2H-tungsten(IV) telluride, under 3 GPa / r²SCAN+rVV10 / volume per atom: 24.2 Å³/atom
NaLaBaS₃ in Cmcm / HSE06 / calculated band gap: 2.94 eV
YLaNa₂S₄ in I-4m2 / PET-MAD-S 1.6 (machine-learned potential) / volume per atom: 23.9 Å³/atom
CdNiPt₄ in P4/mmm / MACE-MPA-0 (machine-learned potential) / volume per atom: 15.5 Å³/atom
Sn₂MoHfS₈ in C2/m, biaxial ε∥ = +0.8%, (001) plane / PBEsol / electronic DOS in a window of about ±0.4 eV centered on the Fermi energy: 0.455 states/eV per atom / strain energy: 0.674 meV atom⁻¹ / average in-plane stress (tensile positive): 0.674 GPa
Sn₄H₈N₂S₂ in C2/c, biaxial ε∥ = -2%, (001) plane / r²SCAN+rVV10 / harmonic mean of the directional hole effective masses: 2.219 mₑ / strain energy: 1.140 meV atom⁻¹ / average in-plane stress (tensile positive): -0.585 GPa
Mn6NiBi2 in P-62m, -2% biaxial strain in the (10-10) plane / HSE03 (remark: doubtful) / spin polarization near the Fermi level: 15.72 %
ZrRh2Cu in I4/mmm / SevenNet-0 (machine-learned potential) (remark: without LO-TO splitting) / highest optical phonon frequency at Γ: 166 cm^-1
PtSnTaS₆ in P3m1 / TASK / electronic DOS in a window of about ±0.2 eV centered on the Fermi energy: 0.210 states/eV per atom
MoTi₅CrN₇ in R3m / PBEsol / mass per unit volume: 6.228 g cm⁻³ / ⟨dNN⟩: 2.084 Å / lattice constant a: 2.965 Å / unit cell dimension c: 50.99 Å / mean bond length between the Mo site and its 6 nearest neighbours: 2.156 Å
Hg₂FeSeTe₂ in C2/m / PBEsol+DMFT / largest long-lived d-shell local moment in the paramagnetic state: 2.323 μB / max. instantaneous d moment: 2.513 μB
WS2 in P-6m2 / LDA / calculated band gap: 1.33 eV; vs observed: WS2 (P-6m2): optical gap 2.0 eV (film, 1 layer, photoluminescence)
NiCo₃Ti₂Si₄ in C222 / PBEsol / electronic DOS in a window of about ±0.2 eV centered on the Fermi energy: 0.653 states/eV per atom / Hill shear modulus: 89.49 GPa / isotropic Young's modulus in the Voigt–Reuss–Hill (VRH) scheme: 232.4 GPa / ν (Hill average): 0.298 / polycrystalline longitudinal elastic wave velocity vl: 7.266 km/s / polycrystalline transverse sound velocity: 3.895 km/s
Mg2Sc2O5 in P63/mmc / HSE12s / calculated lowest direct bandgap: 5.487 eV / harmonic mean of the directional hole effective masses: 1.591 mₑ
CuCo₃NbTa in R3m / r²SCAN+rVV10 (remark: doubtful: a missing or small moment may come from starting with too little spin, or none) / E_form: 0.02 eV atom⁻¹
ordered Mg₀.₅Zn₀.₅Se in P3m1 / PET-MAD-S 1.6 (machine-learned potential) / bulk modulus K: 53 GPa
Mg₂PbSnSe₂Te₂ in P3m1 / r2SCAN (remark: doubtful) / effective mass of electrons: 0.36 mₑ
Mg₅CaAs₄ in P-3m1, biaxially strained by +2% in the (0001) plane, cell otherwise fixed / PET-MAD-S 1.6 (machine-learned potential) / strain energy: 7.840 meV atom⁻¹ / average in-plane stress (tensile positive): 2.701 GPa
PbGaNi₂Fe₄ in P-4m2 / SevenNet-l3i5 (machine-learned potential) / Hill shear modulus: 31.84 GPa / isotropic Young's modulus in the Voigt–Reuss–Hill (VRH) scheme: 88.12 GPa / second-order elastic constant C11: 187.5 GPa / second-order elastic constant C12: 62.46 GPa / second-order elastic constant C13: 127.0 GPa / second-order elastic constant C33: 148.0 GPa
dimagnesium silicide in Fm-3m, +2.4% axial strain in the [111] direction / PBEsol / strain energy: 3.737 meV atom⁻¹ / σ_uniaxial (tensile > 0): 2.461 GPa
Sc₃AsS₃ in Cm / PBEsol / effective mass of electrons: 2.81 mₑ
Zn3MgO in Pm-3m / HSE06 / lowest zone-center optical phonon frequency (negative if imaginary): -176.0 cm^-1
Ti3Ni2Si3Ge in Cm / r²SCAN+rVV10 / E_form: -0.68 eV atom⁻¹
C₆H₁₀N₄O in P-1, under 1 GPa / HSE06+D3 (remark: doubtful) / effective mass of electrons: 3.45 mₑ
ordered ScHf₀.₅Zr₁.₅Zn₃ in I4mm, biaxial ε∥ = +2%, (001) plane / AM05 / electronic DOS in a window of about ±0.4 eV centered on the Fermi energy: 0.743 states/eV per atom
Al₅In₂As₄P₃ in R3m / PET-OMat-S (machine-learned potential) / E_form: -0.42 eV atom⁻¹
SnCr₂C in R3m / HISS / electronic DOS in a window of about ±0.2 eV centered on the Fermi energy: 0.243 states/eV per atom / spin polarization near the Fermi level: 60.88 % / largest on-site spin moment: 3.316 μB
MnAg₂BaSe₄ in I222 / PBEsol / volume per atom: 24.3 Å³/atom
K₂Na₄I₅Cl in C2/m, under +2.4% shear between [010] and [001] / HSE06 (remark: doubtful: the differences between the cells may be largely numerical noise or rounding) / calculated band gap: 4.51 eV
NiPtIr₂Si₄ in Amm2 / LDA / calculated band gap: 0.00 eV
Cs₃SbO₄ in Imm2 / HSE06 (remark: doubtful) / harmonic mean of the directional hole effective masses: 3.979 mₑ
AuS₂Cl in C222₁, +0.5% axial strain in the [100] direction / r²SCAN+D3(BJ) (remark: doubtful) / harmonic mean of the directional hole effective masses: 0.795 mₑ